In2B3N4As (Imm2, No. 44), (001) biaxial strain, ε = +1.5%
functional: N12
computed band gap: 0.0 eV

La2Zn3Si (Fmmm, No. 69)
functional: PET-OMAD-S (machine-learned potential)
remark: doubtful: it relaxed to a cell whose proportions differ from the given one's by over 8%
lowest optical phonon at the zone centre (negative if imaginary): -67.62 cm⁻¹

Pd4In3 (R-3)
functional: DFT-PBEsol
volume: 17 Å³/atom

Zn2STe (I-42d, No. 122)
functional: DFT (LDA)
hole mass (harmonic mean over directions): 0.294 m_e
shear modulus (Hill average): 27.30 GPa
Young's modulus (Hill average): 72.22 GPa
elastic constant C11: 91.80 GPa
elastic constant C12: 56.44 GPa

C20H16Br2 (P-1, No. 2), at 3 GPa
functional: r2SCAN+D3(BJ)
volume: 9 Å³/atom
observed: C20H16Br2 (P-1) at ambient pressure: volume = 10.60 Å³/atom (133 K, diffraction)

VPtSe3Te (C2/m)
functional: r2SCAN+rVV10
formation energy: -0.5 eV/atom

Ga2Te5 (C2/m, No. 12)
functional: MACE-MPA-0 (machine-learned potential)
remark: doubtful: it relaxed to a cell whose proportions differ from the given one's by over 8%
lowest optical phonon at the zone centre (negative if imaginary): 27.15 cm⁻¹

tetragonal SrHfO3 (I4/mcm)
functional: SCAN+rVV10
mean electron effective mass: 0.60 m_e

TaNbWMo (P4mm)
functional: DFT-r2SCAN
volume: 17 Å³/atom

Mg4Au3Ge (R-3m, No. 166)
functional: PET-MAD-S 1.6 (machine-learned potential)
remark: without LO-TO splitting
highest zone-center phonon frequency: 245 cm-1

Cr6GaP (Pm-3, No. 200)
functional: DFT-HSE06
volume: 11 Å³/atom

GaTaO4 (Imm2, No. 44)
functional: r2SCAN+D3(BJ)
computed band gap: 2.9 eV
observed: GaTaO4 (P2/c): band gap = 4.61 eV (powder, diffuse reflectance)

Zr3As4 (I-43d, No. 220)
functional: SCAN
density of states within about 0.4 eV of the Fermi level: 0.212 states/eV per atom

Cu3Au-type PtNi3, (111) biaxial strain, ε = +2%
functional: MACE-MPA-0 (machine-learned potential)
energy relative to the unstrained cell: 11.58 meV/atom
mean in-plane stress, positive in tension: 7.219 GPa

BiSb (R3m)
functional: DFT-r2SCAN
remark: doubtful: so small a gap may close between the k-points
computed band gap: 0.0 eV

Cu2Ge2PBi3 (C2, No. 5)
functional: DFT-HSE06
computed band gap: 0.0 eV